Simulation summary

DFT-r2SCAN gives B4 Cr1 (P4_2/mnm) a volume of 6.9 Å³ per atom. Experiment gives B4 Cr1 (Immm) a volume of 7.45 Å³/atom (diffraction).
DFT-HSE06 predicts that Ac1 Nb1 O4 (I4_1/a) has a calculated least direct gap of 6.08 eV.